{"formula": "SnZrPb2O6", "sg": "P4/mmm, tetragonal", "xc": "PBEsol", "theoretical smallest direct gap [eV]": 2.407}
{"formula": "Zn5Cd5S2Te8", "sg": "Cm, monoclinic", "xc": "PBEsol", "remark": "doubtful: the gap is so narrow that the bands may be inverted", "hole conductivity effective mass (directional harmonic mean) [mₑ]": 0.167}
{"formula": "Na2AuAgZn2", "sg": "P-6m2", "xc": "PBE", "ρ [g cm⁻³]": 6.701, "average nearest-neighbour interatomic distance [Å]": 2.835, "cell length a [Å]": 4.691, "c [Å]": 6.262, "average distance from the Na site to its 14 nearest neighbors [Å]": 3.129}
{"formula": "Cd7HgS6Te2", "sg": "P3m1, trigonal", "case": "-1% biaxial strain parallel to (0001)", "xc": "PBE+D3(BJ)", "mean atomic volume [Å3/atom]": 26.7}
{"formula": "Zr2GeSiO8", "sg": "Cmm2, orthorhombic", "xc": "LAK", "theoretical band gap Eg [eV]": 3.32}
{"formula": "NiPdB", "sg": "Pmn2_1, orthorhombic", "xc": "SevenNet-l3i5 (machine-learned potential)", "formation energy per atom [eV atom⁻¹]": -0.18}
{"formula": "Li2LaBiS4", "sg": "C2/m", "case": "on the lattice of Li2YBiS4", "xc": "WC", "theoretical smallest direct gap [eV]": 1.970}
{"formula": "SnHfSi2O8", "sg": "P3m1", "xc": "revTPSS", "electron band mass [mₑ]": 1.09}
{"formula": "cubic WMgSr2O6", "lab value": "WMgSr2O6 (I4/m): optical gap 3.6 eV (onset of absorption, approximate)", "xc": "HSE06@PBE", "theoretical smallest direct gap [eV]": 4.722}
{"formula": "Ti4InAlN2", "sg": "P-6m2", "xc": "PBE", "density of electronic states g(E) within roughly 0.2 eV on either side of the Fermi level [states/eV per atom]": 0.503}
{"formula": "Cu2O", "sg": "Pn-3m", "lab value": "C11 126.1 GPa (cuprite, 293 K), C12 100.3 GPa (pulse-echo), C44 12.1 GPa (pulse-echo)", "xc": "PET-OMAD-S+D3(BJ) (machine-learned potential)", "stiffness matrix element C11 [GPa]": 136.9, "stiffness matrix element C12 [GPa]": 141.7, "stiffness matrix element C44 [GPa]": 7.48}
{"formula": "Mg4Se3Te", "sg": "P3m1", "xc": "r2SCAN", "electron band mass [mₑ]": 0.22}
{"formula": "FeCu5Se6", "sg": "P3m1, trigonal", "case": "(0001) biaxial strain, ε∥ = +3%, ε⊥ = 0", "xc": "PBEsol", "density of electronic states g(E) within roughly 0.4 eV on either side of the Fermi level [states/eV per atom]": 0.628, "spin polarization P close to the Fermi level [%]": -32.83, "maximum atom-resolved spin moment [μ_B]": 2.625, "average in-plane stress (tensile positive) [GPa]": 3.778}
{"formula": "SnAl2SrO6", "sg": "I-42m, tetragonal", "xc": "PBEsol", "hole conductivity effective mass (directional harmonic mean) [mₑ]": 1.145}
{"formula": "tetrataenite (FeNi)", "case": "-1% biaxial strain parallel to (001)", "lab value": "unstrained FeNi (alloy, Fm-3m): saturation moment per atom 1.64 μB (magnetic induction)", "xc": "LDA", "net magnetic moment μ [Bohr magnetons per atom]": 1.51}
{"formula": "Sn2PtSe6", "sg": "P-3m1", "xc": "PET-MAD-S 1.6+D3(BJ) (machine-learned potential)", "mean atomic volume [Å3/atom]": 24.3}